With N12, we obtain for Bi substituting for Ge in Ge3Si3N8 (R3) (1 in 6) a total magnetic moment per cell of 1 μB and a maximum local spin moment of 0.237 μB. Calculations on a vanadium-for-hafnium substitution (site 1 of 3) in monoclinic Hf3O8Sn (P2) (sublattice concentration 1/6) with DD-RSH-CAM (remark: doubtful) yield a calculated maximum gap around the Fermi energy of 5.425 eV. Calculations on the (100) face of monoclinic FeNi8Pt2 (C2/m) (18.5 Å thick film) with HISS (remark: doubtful: the cells may be in different spin or electronic states, so their differences needn't come from the stated change) yield a work function φ of 4.8 eV. Calculations on triclinic Ag2F5 (P-1) with v2-sregTM yield a DOS within ~0.4 eV of EF of 0.236 states/eV per atom. Calculations on a selenium-for-silicon substitution in orthorhombic zinc silicon nitride (sublattice concentration 1/8) with r2SCAN yield an a-axis length of 5.384 angstrom, a b-axis length of 6.248 angstrom, a c of 5.039 angstrom, a mean distance between the dopant and its 4 nearest neighbours of 2.003 angstrom and a relative change in volume per atom of 3.089 %. With HSEsol, we obtain for tetragonal InLaOSe2 (P4/nmm) a calculated direct band gap of 1.833 eV. With r2SCAN, we obtain for tetragonal Be12Pd (I4/mmm) a DOS within ~0.4 eV of EF of 0.151 states/eV per atom. With HSE12, we obtain for hexagonal InPdU (P-62m) a DOS within ~0.4 eV of EF of 0.406 states/eV per atom, an electron spin polarization in an energy window around EF of 8.16 % and a maximum local spin moment of 2.046 μB. Experimentally, InPdU (P-62m) has an ordered moment of 1.5 μB (for U). With rVV10, we obtain for a neutral vacant molybdenum site (site 2 of 4) in triclinic Mo4SSe5Te2 (P1) (relative to the pure elements, supercell of 24 atoms) (remark: doubtful: it relaxed to a cell whose proportions differ from the given one's by over 8%) a formation enthalpy of 3.2 eV. Calculations on an arsenic-for-oxygen substitution in tetragonal triiron tetraoxide (Fe3O4) (I41/amd) (sublattice concentration 1/16) with PBEsol yield a DOS within ~0.4 eV of EF of 0.842 states/eV per atom, an electron spin polarization in an energy window around EF of -74.76 %, a total magnetic moment per cell of 32.99 μB and a maximum local spin moment of 3.660 μB. Calculations on a (11-20) film of Mg2PbS3 (about 8 Å thick (on the ordered crystal's own axes), with Zn for the outermost Pb) with HSE06 yield a calculated direct band gap of 2.073 eV. Calculations on a neutral vacant gallium site (site 6 of 6) in rhombohedral AlAs6Ga6Sb (R3m) (42-atom supercell) with HSE06 yield a calculated electronic gap between occupied and empty levels of 0.000 eV. With PBEsol, we obtain for tetragonal CHf3N2Nb (I4mm) a DOS within ~0.2 eV of EF of 0.365 states/eV per atom, a G_Hill of 123.9 GPa, a Hill Young's modulus EH of 316.6 GPa, an elastic stiffness constant C11 of 428.7 GPa, an elastic stiffness constant C12 of 172.7 GPa and an elastic stiffness constant C13 of 128.1 GPa. Calculations on an aluminum-for-tin substitution in hexagonal Ba5Ga5Sn (P-6m2) (sublattice concentration 1/4) with r2SCAN yield a DOS within ~0.4 eV of EF of 0.423 states/eV per atom. With HSE06, we obtain for a (100) film of In2Te (about 9 Å thick) (remark: doubtful) a work function φ of 4.1 eV. With r2SCAN, we obtain for a thin (010)-oriented layer of AgCa6Pd5 (≈15-Å-thick layer, film plane {110} in the underlying cubic frame, outermost Ca exchanged for Sr) a calculated bandgap energy of 0.0 eV.